First-principles data

With HSE06@PBE, we obtain for an isolated sheet of tin platinum selenide (SnPtSe4) a calculated energy gap of 1.50 eV.
With GGA-PBEsol, we obtain for the (0001) surface plane of nickel aluminum germanide (Ni9Al2Ge) [P-3m1] (18.3 Å film) a calculated energy gap of 0.00 eV.
With GGA-PBE, we obtain for Al4 C1 O4 [Cmc21] a calculated energy gap of 3.90 eV.
Calculations on rock-salt ZnO [Fm-3m] with PBE+D3(BJ) yield a calculated energy gap of 0.88 eV. Measurements on ZnO (wurtzite, P63mc) find a band gap of 3.2 eV.
Calculations on an As2 In5 P3(010) slab [Cm] (8.6 Å film) with PBE+D3(BJ) yield a calculated energy gap of 1.18 eV. In experiments on As2 In5 P3 (alloy, F-43m), the band gap is 0.93 eV (film, 4 K, photoluminescence).
Calculations on a film, in (001) orientation, of Co-Ni-Cu compound Co2Ni2Cu (about 12 Å thick (on the ordered crystal's own axes), with Pt for the outermost Co) with PW91 yield a calculated energy gap of 0.00 eV.
Calculations on a rutile-type SiO2(110) slab (6.0 Å film) with HSE06@PBE yield a calculated energy gap of 6.04 eV. In experiments on bulk SiO2 (P42/mnm), the optical gap is 8.75 eV (single crystal, 290 K, optical absorption threshold).
Calculations on scandium aluminum indium nitride (Sc2AlIn3N6) [P2/m] with B3LYP yield a calculated energy gap of 2.43 eV.
Calculations on Br12 Ca1 Cs4 Pb1 Sn2 [I4/mmm] with HSE06@PBE yield a calculated energy gap of 1.86 eV.
Calculations on the (010) surface of HfTiO4 [P21/m] (3.6 Å film) with HSEsol (remark: doubtful: the cells may differ in a second way, such as a distortion that only some of them made, so their differences needn't come from the stated change) yield a calculated energy gap of 5.34 eV. In experiments on HfTiO4 (orthorhombic, Pbcn), the optical gap is 3.42 eV (film, annealed, indirect allowed transition, XPS Hf:Ti 0.38:0.62, optical absorption).
With DFT-LDA, we obtain for a hexagonal GaP(11-20) slab (5.7 Å film) a calculated energy gap of 0.99 eV. Experiment gives GaP (P63mc) a band gap of 2.19 eV (nanostructure, film, 10 K, photoluminescence excitation).
With GGA-PBE, we obtain for Ge1 O8 Ti3 [C2/m] a calculated energy gap of 1.48 eV.